{"compound": "Sn3SiS8", "space_group": "C2", "method": "DFT (PBEsol)", "electron effective mass [electron masses]": 0.42}
{"compound": "hcp Y", "system": "(0001) surface plane, 11.1 Å film", "experiment": "Y (P63/mmc): work function 3.1 eV (photoelectric measurement)", "method": "DFT (PBEsol)", "work function [eV]": 3.32}
{"compound": "NbTaHfTiO8", "space_group": "P-1", "method": "DFT (PBE)", "remark": "doubtful: the cell and its end members may not have kept one structure", "energy of mixing from TiHf2NbO8 and TiTa2NbO8 in the C2/m structure [meV/atom]": 1.179}
{"compound": "CoAg", "space_group": "R-3m", "system": "(11-20) surface, 6.8 Å film", "method": "revPBE", "magnetic moment [μB per atom]": 0.91}
{"compound": "L10 PtFe", "space_group": "P4/mmm", "system": "(110) surface plane, 7.6 Å film", "method": "DFT (PBE)", "magnetic moment [μB per atom]": 1.69}
{"compound": "InV2C", "space_group": "P6_3/mmc", "system": "under +1.5% of biaxial strain in the (0001) plane (on the ordered crystal's own axes)", "method": "LAK", "density of states within about 0.4 eV of the Fermi level [states/eV per atom]": 0.678}
{"compound": "Ga3As2Sb", "space_group": "Imm2", "system": "(010) surface plane, 12.5 Å film", "method": "PBE+D3(BJ)", "remark": "doubtful: it includes the strain energy of another functional's geometry", "surface energy [J/m²]": 0.79}
{"compound": "GeCSi6", "space_group": "Pm", "method": "PET-OMAD-S (machine-learned potential)", "volume [Å³ per atom]": 17.4}
{"compound": "GaAl3PSbAs2", "space_group": "Pm", "method": "r²SCAN+rVV10", "remark": "doubtful: it includes the strain energy of another functional's geometry", "energy of mixing from GaAl3PAs3 and GaAl3PSb3 in the Pm structure [meV/atom]": 28.03}
{"compound": "Cs2AgGaCl6", "space_group": "P-3m1", "method": "DFT-LDA", "remark": "without LO-TO splitting", "highest zone-center phonon [cm⁻¹]": 279}
{"compound": "NiPdGeSi", "space_group": "Pmn2_1", "system": "(100) surface plane, 3.4 Å film", "method": "SevenNet-0 (machine-learned potential)", "surface energy [J/m²]": 0.92}
{"compound": "Ni2Fe6AsP3", "space_group": "Pm", "method": "DFT (PBEsol)", "magnetic moment [μB per atom]": 0.63}
{"compound": "AlIn2P2As", "space_group": "Imm2", "system": "(100) surface plane, 6.2 Å film", "method": "HSE06@PBE", "theoretical band gap [eV]": 1.33}
{"compound": "ZnMgSe2", "space_group": "P3m1", "method": "PET-OMAD-S (machine-learned potential)", "remark": "without LO-TO splitting", "highest zone-center phonon [cm⁻¹]": 288}
{"compound": "Mo3SeS5", "system": "2D sheet", "method": "r²SCAN+rVV10", "remark": "doubtful", "electron affinity [eV]": 4.44}
{"compound": "Cs6O2ICl", "space_group": "P-6m2", "method": "PBE+D3", "remark": "doubtful", "hole mass (harmonic mean over directions) [m_e]": 3.500}
{"compound": "MoWSe2Te2", "system": "2D sheet", "method": "DFT (PBE)", "hole mass (harmonic mean over directions) [m_e]": 0.662}
{"compound": "Ga6WTi", "space_group": "C2/m", "system": "(010) surface plane, 9.5 Å film", "method": "DFT (PBE)", "density of states within about 0.2 eV of the Fermi level [states/eV per atom]": 0.585}
{"compound": "rutile SnO2", "space_group": "P42/mnm", "system": "neutral O interstitial, under +3% of biaxial strain in the (001) plane, 24-atom cell, O-rich", "method": "DFT (PBE)", "formation energy [eV]": 2.30}
{"compound": "MoTiS3Se", "space_group": "P3m1", "system": "Bi(Ti) center, 1 in 4", "method": "DFT-LDA", "density of states within about 0.4 eV of the Fermi level [states/eV per atom]": 0.306}
{"compound": "GaAlIn4N6", "space_group": "Cm", "method": "DFT (PBE)", "volume [Å³ per atom]": 14.3}
{"compound": "AlSc2N3", "space_group": "Cmcm", "method": "DFT-LDA", "remark": "doubtful: the gap is so narrow that the bands may be inverted", "electron effective mass [electron masses]": 0.22}
{"compound": "SnMoS4", "space_group": "P-6m2", "system": "Ta(Sn) center, 1 in 4", "method": "DFT-LDA", "substitution energy [eV]": -2.91}
{"compound": "2H-WTe2", "system": "neutral W(Te) center, under +2.4% of biaxial strain in the (0001) plane, 24-atom cell", "method": "rev-vdW-DF2", "mean outward shift of the defect site's first shell of neighbours [Å]": -0.293, "largest shift of a host atom [Å]": 0.303}